At the HSE06 level, Nd4Ti4O9Se5 (space group #123) (remark: 4f levels left out) shows a calculated electronic band gap of 1.28 eV.

At the r2SCAN+D4 level, ScZr2O5Br (space group #31) shows a volume per atom of 14.2 Å3/atom.

According to r2SCAN+D4, TeF5 (space group P1) has a volume per atom of 15.9 Å3/atom.

At the r2SCAN level, Ho2CoGe6 (space group #38) shows a formation energy of -0.47 eV/atom.

At the r2SCAN, for the best-conducting or the mean polarisation level, ScSn2 (space group #141) shows a first plasmon energy Ep (best-conducting or mean polarisation) of 14.55 eV.

At the r2SCAN level, Ba2Mo3N7 (space group #113) shows a density of 5.12 g/cm3, a cohesive energy (E_coh) of 5.35 eV/atom and a total density of states (TDOS) at EF of 0.216 per eV per atom.

According to Boltzmann equation in PET-MAD, on a structure that the potential relaxed and DFT didn't, PtGe2O6 (space group #136) (temperature: 300, grain: 20) has a MLIP-BTE ⟨κ_lat⟩ at 300 K of 27.92 W m-1 K-1, a largest eigenvalue of the κl tensor at 300 K (MLIP + BTE) of 30.43 W m-1 K-1, a LTC in the most thermally resistive direction at 300 K from the phonon Boltzmann equation with MLIP force constants of 26.66 W m-1 K-1, a MLIP-based Boltzmann-transport lattice thermal conductivity anisotropy (highest/lowest direction) at 300 K of 1.14, a directionally averaged lattice thermal conductivity κL of the isotopically pure crystal at 300 K from the phonon BTE with an ML potential of 28.66 W m-1 K-1 and an avg. phonon linewidth/frequency (300 K, BTE, ML potential) of 0.8 %.

At the HSE06 level, rutile stannic oxide shows a calculated electronic band gap of 2.84 eV. In the lab, it shows a band gap of 3.6 eV (rutile, single crystal).

According to r2SCAN+rVV10, Ba2Si (space group Pnma) has a formation energy of -0.47 eV/atom. In experiments on Ba2Si (Pnma), the formation enthalpy is -107 kJ/mol, or -0.371 eV/atom (powder, Knudsen effusion vapour pressures).

At the PBEsol level, Li2Pt2CuZn (space group #187) shows a volume per atom of 13.1 Å3/atom.

At the r2SCAN+rVV10 level, SrAgBi (space group #194) shows a net magnetic moment μ of 0.00 μB/atom.

According to r2SCAN, KCu2Ge (space group #166) has a formation energy of -0.06 eV/atom.